Simulation summary

Task: estimate the r2SCAN meta-GGA result for As$_2$Fe$_3$ (C2/m, monoclinic).
Answer: cell volume per atom 14 Å³/atom

Task: estimate the r2SCAN meta-GGA result for Ba$_2$Cs$_2$HfNb$_2$O$_{10}$ (Fmm2, orthorhombic).
Answer: cell volume per atom 16 Å³/atom

In the lab, MoO2 (P21/c) shows a volume of 10.83 Å³/atom (diffraction).
Task: estimate the r2SCAN+U result for MoO$_2$ (Pbcn, orthorhombic).
Answer: cell volume per atom 12 Å³/atom

Task: estimate the r2SCAN meta-GGA result for Al$_3$C$_3$Y (Pnma, orthorhombic).
Answer: cell volume per atom 13 Å³/atom

In the lab, Cu2GeSe3 (Cc) shows a volume of 21.48 Å³/atom (293 K, diffraction).
Q: What does HSE06 hybrid DFT give for orthorhombic Cu2GeSe3 (Imm2)?
A: The cell volume per atom is 22 Å³/atom.

Q: What does r2SCAN meta-GGA give for O$_{16}$Ru$_8$Sr$_3$ (P$\bar{1}$, triclinic)?
A: The cell volume per atom is 14 Å³/atom.

Q: What does r2SCAN meta-GGA give for Au$_4$KLa$_2$ (I4/mmm, tetragonal)?
A: The cell volume per atom is 27 Å³/atom.

As measured, As4S4 (P21/c) has a volume of 24.91 Å³/atom (293 K, diffraction).
Q: What does r2SCAN+rVV10 give for alpha-As$_4$S$_4$?
A: The cell volume per atom is 25 Å³/atom.

Task: estimate the r2SCAN+rVV10 result for BaCdSiTe$_4$ (P4/nbm, tetragonal).
Answer: cell volume per atom 38 Å³/atom

Task: estimate the r2SCAN meta-GGA result for AlAs$_4$Mn$_2$Si (I$\bar{4}$, tetragonal).
Answer: cell volume per atom 23 Å³/atom

Task: estimate the r2SCAN meta-GGA result for C$_3$CaNa (I2$_1$3, cubic).
Answer: cell volume per atom 16 Å³/atom

Q: What does r2SCANh give for As$_{27}$CaGa$_{25}$Sn (R3m, rhombohedral)?
A: The cell volume per atom is 23 Å³/atom.

Task: estimate the r2SCAN meta-GGA result for FeRuP (P-62m).
Answer: cell volume per atom 13 Å³/atom

Q: What does r2SCAN meta-GGA give for MgN$_4$Re$_2$ (Pbcn, orthorhombic)?
A: The cell volume per atom is 11 Å³/atom.

When CuI (F-43m) is measured, the volume is 27.74 Å³/atom (diffraction).
Q: What does vdW-DF3-opt2 give for CuI (Pnma, orthorhombic)?
A: The cell volume per atom is 26 Å³/atom.

Measurements on InKTe2 (I4/mcm) find a volume of 33.78 Å³/atom (296 K, diffraction).
Task: estimate the r2SCAN+rVV10 result for InKTe$_2$ (R$\bar{3}$m, rhombohedral).
Answer: cell volume per atom 33 Å³/atom

Task: estimate the SCAN result for Ag$_2$O$_7$Rh$_2$ (Fd$\bar{3}$m, cubic).
Answer: cell volume per atom 11 Å³/atom

Q: What does r2SCANh give for Ag$_{15}$Al$_{16}$BiS$_{24}$Te$_8$ (P1, triclinic) (non-spin-polarized)?
A: The cell volume per atom is 23 Å³/atom.

Q: What does DFT-LDA give for Mn$_4$Pt$_5$ (I4/mmm, tetragonal)?
A: The cell volume per atom is 13 Å³/atom.

Task: estimate the r2SCAN meta-GGA result for PaW$_2$ (Fd$\bar{3}$m, cubic).
Answer: cell volume per atom 20 Å³/atom

Task: estimate the r2SCAN+rVV10 result for Mg$_{30}$SnTe$_{32}$ (P$\bar{4}$3m, cubic).
Answer: cell volume per atom 34 Å³/atom

Task: estimate the r2SCAN+U+rVV10 result for CuO$_4$Re (Pnma, orthorhombic).
Answer: cell volume per atom 14 Å³/atom

Task: estimate the r2SCAN+rVV10 result for AsKNb$_2$S$_2$ (P$\bar{6}$m2, hexagonal).
Answer: cell volume per atom 19 Å³/atom

Task: estimate the r2SCAN meta-GGA result for GaRhTi$_6$ (P$\bar{6}$m2, hexagonal).
Answer: cell volume per atom 16 Å³/atom

Task: estimate the r2SCAN meta-GGA result for Tl2Ge2Te3 (R-3m).
Answer: cell volume per atom 32 Å³/atom

Task: estimate the r2SCAN meta-GGA result for Ge$_5$KPt$_2$ (I4/mcm, tetragonal).
Answer: cell volume per atom 24 Å³/atom

Task: estimate the r2SCAN meta-GGA result for Sc$_2$SnTe (P4/nmm, tetragonal).
Answer: cell volume per atom 26 Å³/atom

Task: estimate the r2SCAN+rVV10 result for O$_8$Pb$_2$Ti$_3$ (C2/m, monoclinic).
Answer: cell volume per atom 14 Å³/atom

As measured, Al2O3 (R-3c) has a volume of 8.48 Å³/atom (diffraction).
Task: estimate the r2SCAN meta-GGA result for Al2O3 (P63/mmc).
Answer: cell volume per atom 9 Å³/atom

Q: What does r2SCAN+rVV10 give for HfNb3Se2 (P21/m)?
A: The cell volume per atom is 19 Å³/atom.

Task: estimate the r2SCAN meta-GGA result for BaLaPt50 (R-3).
Answer: cell volume per atom 16 Å³/atom

Task: estimate the r2SCAN meta-GGA result for ScZrN2 (R-3m).
Answer: cell volume per atom 12 Å³/atom